## monoclinic Zr₂TiN₃ (C2/m, no. 12)
PET-MAD-S 1.6 (machine-learned potential) results
V/N: 11.3 Å^3/atom

## high quartz (SiO₂)
r²SCAN results
V/N: 13.7 Å^3/atom
lab value: volume 13.23 Å³/atom (diffraction)

## orthorhombic ordered Sc₀.₂₅In₀.₂₅Al₀.₅N (Ama2, no. 40)
GGA-PBE results
V/N: 12.8 Å^3/atom

## wurtzite Si₀.₅Ge₀.₅
LDA results
V/N: 21.1 Å^3/atom